DFT (PBEsol) run on BiSbSe2Te, iodine incorporated on the tellurium sublattice in a sheet, on 1 of 7 sublattice sites (remark: doubtful) finished: work function = 4.51 eV
DFT (PBE) run on NaYAgIn [P4mm], (110) surface, 5.1 Å film finished: work function = 3.11 eV
r2SCAN meta-GGA run on AlB2-type LuB2 [P6/mmm], (11-20) surface, 9.6 Å film finished: work function = 3.44 eV
PBE+D4 run on 4H-Cu, (0001) surface plane, 6.3 Å slab finished: work function = 4.71 eV; vs experiment: Cu (Fm-3m): work function = 4.7 eV (photoelectric)
r2SCAN meta-GGA run on Si4TiZr [F222], (110) surface plane, 8.6 Å slab finished: work function = 3.98 eV
vdW-DF-C09 run on NTa [P63/mmc], (10-10) surface plane, 10.0 Å slab finished: work function = 4.07 eV; vs experiment: NTa (phase not stated): work function = 4.3 eV (film, approximate, gate metal)
DFT (PBE) run on Co2SnZn [P4/mmm], (110) surface plane, 6.4 Å slab finished: work function = 4.57 eV
DFT-LDA run on δ-NbNi3, (100) surface plane, 6.4 Å slab finished: work function = 4.78 eV
r2SCAN meta-GGA run on MoSi4W [Cmmm], (100) surface plane, 9.1 Å slab finished: work function = 4.24 eV
PBE+D3(BJ) run on NbSe2 [P63/mmc], sheet, 1 layer finished: work function = 4.91 eV
DFT-LDA run on Co2NiSi6 [P-3m1], (11-20) surface, 3.8 Å film finished: work function = 4.75 eV
DFT (PBEsol) run on B2 AlNi, (110) surface plane, 12.1 Å slab finished: work function = 4.86 eV; vs experiment: work function = 4.81 eV (CsCl structure (B2), (110) face, photoemission low-energy cutoff)
DFT (PBEsol) run on PdPtSi2 [Pmn21], (100) surface plane, 3.6 Å slab finished: work function = 4.93 eV
optB88-vdW run on Si4TiV [Amm2], (010) surface plane, 6.9 Å slab finished: work function = 4.80 eV
PW91 run on AuBi2 [Fm-3m], (111) surface plane, 16.4 Å slab finished: work function = 4.09 eV
r2SCAN meta-GGA run on Ga2MgSc2 [P4/mbm], (100) surface plane, 7.2 Å slab finished: work function = 3.68 eV
HSE06 hybrid DFT run on graphite (C) [P63/mmc], sheet, 1 layer (remark: doubtful) finished: work function = 4.30 eV; vs experiment: C (graphene monolayer, P63/mmc): work function = 4.47 eV (monolayer, UPS)
DFT-LDA run on SeSnTi [P3m1], (11-20) surface plane, 5.0 Å slab finished: work function = 4.38 eV
DFT (PBEsol) run on Pb3S2Se [Immm], (001) surface, 6.3 Å film finished: work function = 4.15 eV
r2SCAN meta-GGA run on BCoFe [Fmmm], (110) surface plane, 7.1 Å slab finished: work function = 4.26 eV
r2SCAN meta-GGA run on epsilon-FeSi-type NiSi, (001) surface plane, 8.9 Å slab finished: work function = 4.80 eV; vs experiment: NiSi (Pnma): work function = 4.82 eV
DFT (PBEsol) run on O4RuTi [Cmmm], (100) surface plane, 6.4 Å slab finished: work function = 5.70 eV
WC run on MoNb [Cmmm], (100) surface plane, 6.5 Å slab finished: work function = 3.81 eV
DFT (PBEsol) run on C2TaV [P4/mmm], (110) surface plane, 6.5 Å slab finished: work function = 3.88 eV
DFT (PBE) run on Cu3Au-type Pt3V, (111) surface plane, 4.5 Å slab finished: work function = 5.44 eV
DFT (PBE) run on PdPt5Si3 [C2], (100) surface plane, 12.3 Å slab finished: work function = 5.16 eV
DFT-LDA run on Co2Ni [P-3m1], (0001) surface plane, 6.0 Å slab finished: work function = 5.51 eV
DFT (PBEsol) run on hcp Ru [P63/mmc], (10-10) surface, 18.6 Å film finished: work function = 4.90 eV; vs experiment: work function = 4.6 eV (single crystal, (10-10) face, recommended from several methods)
DFT (PBEsol) run on RuCoAl [I4mm], (100) surface, 7.1 Å film finished: work function = 4.39 eV
DFT (PBE) run on CGe3 [R3m], (11-20) surface plane, 5.4 Å slab finished: work function = 4.54 eV
DFT-LDA run on O5RuW [Amm2], (010) surface plane, 7.8 Å slab finished: work function = 5.59 eV
PBE+rVV10L run on WC-type MoN [P-6m2], (11-20) surface plane, 7.2 Å slab finished: work function = 4.41 eV; vs experiment: MoN (phase not stated): work function = 5.33 eV (capacitor top electrode material)